Computed values

formula  symmetry  functional  volume per atom [A^3/atom]  expt.
KEuPSe4  P21/m  GGA-PBE  30.6  volume 29.30 Å³/atom (173 K, diffraction)